crystal; space group; case; method; remark; result; experimental value
Pd2GeSi; Pmn21; +1.5% biaxial strain in the (001) plane; MACE-MPA-0 (machine-learned potential); -; "strain energy 3.286 meV atom⁻¹; average of the two in-plane principal stresses (tension taken as positive) 2.196 GPa"; -
Heusler Ni2MnGe; Fm-3m; +3% strain along the [001] axis, no transverse cell relaxation; optB88-vdW; -; "electronic density of states near the Fermi level (within about 0.2 eV) 0.693 states/eV per atom; ⟨v_F⟩ 3.897 10⁵ m/s; spin polarization near E_F -25.40 %; largest local spin magnetic moment μ_spin 3.327 Bohr magnetons"; -
Ru-Rh-Ni-Al compound RuRhNiAl3; P4mm; -; DFT (PBEsol); -; "mass density 7.478 g/cm^3; avg. NN distance r_NN 2.528 Å; unit-cell edge length a 2.972 Å; lattice parameter c 8.638 Å; mean Ru-site bond distance (CN = 14) 2.716 Å"; -
tetragonal RuSrO3; I4/mcm; -; DFT (PBEsol); -; "electronic density of states near the Fermi level (within about 0.2 eV) 0.530 states/eV per atom; spin polarization near E_F -20.18 %; largest local spin magnetic moment μ_spin 0.868 Bohr magnetons"; RuSrO3 (perovskite, Pnma): ordered moment 1.4 μB (for Ru, neutron diffraction)
GaCa2SbO6; P4/mmm; -; DFT (r2SCAN); doubtful: the cell is unstable against strain in DFT; "shear modulus (VRH average) 84.50 GPa; polycrystalline Young's modulus (Hill) 218.3 GPa; elastic stiffness constant C11 359.6 GPa; elastic stiffness constant C12 95.93 GPa; elastic stiffness constant C13 95.75 GPa; elastic stiffness constant C33 286.0 GPa"; -
NbSiC2; R3m; -; PET-OMAD-S (machine-learned potential); -; bulk modulus 196 GPa; -
Pb4C3Ge; P-43m; -; DFT (PBE); -; calculated E_gap 0.00 eV; -
SnCO4; I-4; (001) biaxial strain, ε_∥ = +2.4%, ε_⊥ = 0; DFT (PBE); -; "minimum optical phonon frequency ω_min at the Γ point (imaginary modes negative) 143.7 cm^-1; ε_∞ (isotropic average) 3.404; directionally averaged long-wavelength refractive index 1.845; birefringence n_∥ − n_⊥ relative to the optic axis 0.002"; -
Mn4InAlC2 (manganese indium aluminum carbide); P-6m2; lattice fixed to that of Ti4InAlC2; DFT (PBE); -; "avg. NN distance r_NN 2.274 Å; mean Mn-site bond distance (CN = 3) 2.045 Å"; -
InGaAl2O6 (indium gallium aluminum oxide); R3; -3.6% (0001) biaxial strain; DFT (PBEsol); -; "unit-cell edge length a 4.839 Å; lattice parameter c 13.69 Å; mass density 6.002 g/cm^3; avg. NN distance r_NN 1.875 Å; min. Al–1NN distance 1.839 Å; longest Al bond length in the first coordination shell 1.963 Å"; -
3R-MoS2; R3m; -; DFT (LDA); without LO-TO splitting; highest-frequency Γ mode without LO–TO splitting 471 cm^-1; MoS2 (P63/mmc): highest zone-centre phonon 470 cm⁻¹ (300 K, infrared reflectivity)
GaAl4P5 (gallium aluminum phosphide); Imm2; -; DFT (r2SCAN); doubtful; electron effective mass m* 0.33 m_e; -
GaInPAs; R3m; -0.5% (0001) biaxial strain; PET-OMat-S (machine-learned potential); -; minimum optical phonon frequency ω_min at the Γ point (imaginary modes negative) 52.75 cm^-1; -
Co-Pt-Al compound Co2PtAl; Pmmm; +0.8% (100) biaxial strain; DFT (PBEsol); -; volume 12.4 Å^3/atom; -
Fe-Co-Pd-Au compound FeCoPdAu; Pmmm; -; SevenNet-l3i5 (machine-learned potential); -; volume 14.2 Å^3/atom; -
MgGeO3; C2/m; -1.5% (001) biaxial strain; DFT (PBEsol); -; calculated E_gap 2.75 eV; unstrained MgGeO3 (Pbca): optical gap 5.68 eV (polycrystal, 295 K, diffuse reflectance)
Cs2PtC2 (cesium platinum carbide); P-3m1; -0.75% (10-10) biaxial strain; DFT (PBE); -; "strain energy 1.678 meV atom⁻¹; average of the two in-plane principal stresses (tension taken as positive) -1.098 GPa"; -
Ga4Te2SeS; P3m1; P3m1 order with 12% unlike pairs; PBE+D3(BJ); -; "mass density 5.089 g/cm^3; avg. NN distance r_NN 2.494 Å; unit-cell edge length a 3.892 Å; lattice parameter c 32.10 Å"; -
In5Ga3N8 (indium gallium nitride); P-4; +0.5% (001) biaxial strain; GFN1-xTB (tight binding); -; "strain energy 0.271 meV atom⁻¹; average of the two in-plane principal stresses (tension taken as positive) 0.556 GPa"; -
ScGaN2 (scandium gallium nitride); R-3m; +3% axial strain in the [11-20] direction; DFT (PBEsol); -; volume 10.5 Å^3/atom; -
In2S3 (indium sulfide); -; 2D sheet, lattice fixed to that of Sb2S3; DFT (PBEsol); -; directional harmonic mean hole mass ⟨1/m_h*⟩⁻¹ 0.596 m_e; -
Ni-Cu compound NiCu; Pm-3m; -; BLYP; doubtful: it includes the strain energy of another functional's geometry; structural energy difference relative to the P-6m2 form 54.82 meV atom⁻¹; -
SnSeTe; -; 2D sheet; DFT (PBEsol); doubtful; vacuum work function 5.46 eV; -
KScF4 (potassium scandium fluoride); I-4m2; -; PET-MAD-S 1.6 (machine-learned potential); -; volume 16.1 Å^3/atom; KScF4 (C2/m): volume 16.71 Å³/atom (293 K, diffraction)
GeSi3C3Sn; Pm; +1.5% strain along the [001] axis, no transverse cell relaxation; DFT (r2SCAN); -; "avg. NN distance r_NN 1.991 Å; min. Si–1NN distance 1.867 Å; longest Si bond length in the first coordination shell 2.054 Å"; -
YScN2 (yttrium scandium nitride); P3m1; +3% axial strain in the [0001] direction; PET-MAD-S 1.6 (machine-learned potential); -; "strain energy 12.19 meV atom⁻¹; axial stress under uniaxial loading (tensile positive) 10.03 GPa"; -
Mn2CoPt; P4/mmm; -; DFT (PBEsol); -; "electronic density of states near the Fermi level (within about 0.2 eV) 0.545 states/eV per atom; ⟨v_F⟩ 3.442 10⁵ m/s; spin polarization near E_F 62.91 %; largest local spin magnetic moment μ_spin 3.387 Bohr magnetons"; -
Sc2Ga2AlN5 (scandium gallium aluminum nitride); C2/m; lattice fixed to that of Sc2In2AlN5; mBJ; -; calculated E_gap 2.13 eV; -
CdCu2SiSe4; I-4; +2.4% (001) biaxial strain; RPBE; -; electron effective mass m* 0.10 m_e; -
HfSF2; P4/mmm; -; DFT (PBEsol); -; volume 20.5 Å^3/atom; -
MgZnO2 (magnesium zinc oxide); P3m1; -; DFT (LDA); -; "elastic stiffness constant C33 160.0 GPa; elastic stiffness constant C44 46.46 GPa"; -
Sc2TiBiO6 (scandium titanium bismuth oxide); R3; -; DFT (PBE); -; formation enthalpy -2.72 eV/atom; -